compound  symmetry  case  functional  remark  result  experiment
Bi₂S₆Ta₃  P6₃/mcm, hexagonal  -  optB86b-vdW  -  mean atomic volume 22.5 Å3/atom  -
HK₃S  R3̄c, rhombohedral  -  DFT-r2SCAN  -  mean atomic volume 26.7 Å3/atom  -
O₃SrTa  I4/mcm, tetragonal  -  DFT-r2SCAN  -  mass density 8.05 g/cc; signed distance to the hull of all other phases (positive above) 73 meV atom⁻¹; cohesive energy of the solid 6.78 eV/atom; electronic density of states at the Fermi level N(E_F) 0.22 per eV per atom  -
KPtTl  Pnma, orthorhombic  -  DFT-r2SCAN  -  net spin moment 0.00 μB/atom  -
RbBH4  Pnma  -  DFT-r2SCAN  -  mean atomic volume 13.8 Å3/atom  -
CHfN₃Ti₃  Pm3̄m, cubic  -  r2SCAN, for the best-conducting or the mean polarisation  above a zero of ε1 at 2.31 eV that is too damped to count  energy of the first plasmon for the polarisation of highest conductivity or averaged over polarisations 15.34 eV  -
InO₃Sn  P3̄1m, trigonal  -  DFT-r2SCAN  -  ΔH_f -1.69 eV/atom  -
NbBe2  Fd-3m  -  DFT-r2SCAN  -  net spin moment 0.00 μB/atom  -
H₂Na₆STe  P4/mmm, tetragonal  -  r2SCAN+rVV10  -  mean atomic volume 18.7 Å3/atom  -
tetragonal OSZr  P4/nmm, tetragonal  temperature: 300  PET-OMat, anharmonic (SCPH), static frequency at 300 K, on a structure that the potential relaxed and DFT didn't  -  static frequency of the lowest Γ-point optical phonon at 300 K from SCPH with a machine-learned potential 150 1/cm  -
BeCl₄CuK  I4̄, tetragonal  -  DFT-r2SCAN  -  computed minimum direct band gap 3.23 eV  -
Co₃O₆Sc  C2/m, monoclinic  -  DFT-r2SCAN  -  net spin moment 0.00 μB/atom  -
SrPdN  P42/mmc  -  r2SCAN, from the optical spectrum  -  free-carrier plasma energy 4.18 eV  -
CdO₆Rb₂Se₂  R3̄m, rhombohedral  -  DFT-HSE06  -  computed minimum direct band gap 5.64 eV; mass density 4.65 g/cc; signed distance to the hull of all other phases (positive above) -15 meV atom⁻¹  band gap = 4.75 eV (powder, UV-vis diffuse reflectance)
NbMo2Al  P42/mmc  -  DFT-r2SCAN  -  net spin moment 0.00 μB/atom  -
BN  P6̄m2, hexagonal  -  at 0 K, r2SCAN  -  maximum r_ij^S 4.51 pm/V; maximum n³r (clamped) 37.0 pm/V; clamped n³r/ε in the optimal direction (ε parallel to the applied field) 6.65 pm/V  -